Calculated properties

(110)-oriented intermetallic AuCu₃ surface [Pmmm], film thickness 8.6 Å by DFT (PBEsol) → work function 5.01 eV
(010)-oriented Ga₃Al₂As₄Sb surface [Cm], film thickness 6.1 Å by HSE12s → calculated band gap 0.75 eV
SnSi₄C₅ [Cm], neutral Snᵢ center, simulation box of 30 atoms by r2SCAN meta-GGA → calculated gap between filled and empty levels 0.000 eV
intermetallic HfZrSn [Pnma], neutral Hf_Sn center, 24-site supercell, all Δμ = 0 relative to the elemental phases by vdW-DF2 (remark: doubtful: it includes the strain energy of another functional's geometry) → defect formation energy 0.94 eV
(112̄0)-oriented intermetallic BaSrMgPd surface [R3m], film thickness 11.4 Å by r2SCAN+SOC → surface energy 0.44 J/m²
potassium nickel oxide K₃NiO₂ [P4₂/mnm], neutral Oᵢ center, 24-site supercell, all Δμ = 0 relative to the elemental phases by HSE06 hybrid DFT (remark: doubtful: it includes the strain energy of another functional's geometry) → defect formation energy -1.39 eV
zirconium sulfide ZrS₂ [P6₃mc], Se_S center (site 1 of 2), substitution level 1/16 by PBE0 → calculated widest gap near the Fermi level 2.350 eV, calculated gap between filled and empty levels 2.350 eV [experiment: undoped ZrS2 (P-3m1): band gap = 1.82 eV]
beta-MnO₂, neutral Oᵢ center, Mn-rich limit, 24-atom supercell by DFT (PBEsol) → defect formation energy 7.71 eV
(112̄0)-oriented intermetallic Mn₂Fe₂Co surface [R3m], film thickness 3.6 Å by HISS → net moment 3.13 μB per atom
Rb₂Na₄AsP [Pmm2] by DFT-LDA (remark: doubtful: it includes the strain energy of another functional's geometry) → energy of formation -0.35 eV per atom
CaMg3Zn [P21/m] by HISS → calculated band gap 0.00 eV
orthorhombic PtSi by r2SCAN meta-GGA → volume 15.1 Å³ per atom [experiment: volume = 14.95 Å³/atom (diffraction)]
yttrium iron iridium silicide YFeIrSi₂ [I4̄m2] by r2SCAN meta-GGA → lattice constant a 4.019 Å, lattice constant c 9.690 Å
lanthanum copper oxide La₂Cu₂O₅ [Pbam], (010) surface, film thickness 5.2 Å by DFT (PBEsol) → density of states within about 0.2 eV of the Fermi level 0.326 states/eV per atom
magnesium ruthenium oxide MgRuO₄ [P2/c] by HSE03 → density of states within about 0.4 eV of the Fermi level 0.408 states/eV per atom
cadmium mercury telluride CdHg₃Te₄ [P4̄m2], neutral Vac_Hg center (site 2 of 2), 32-site supercell, all Δμ = 0 relative to the elemental phases by r2SCAN+D4 → defect formation energy 1.60 eV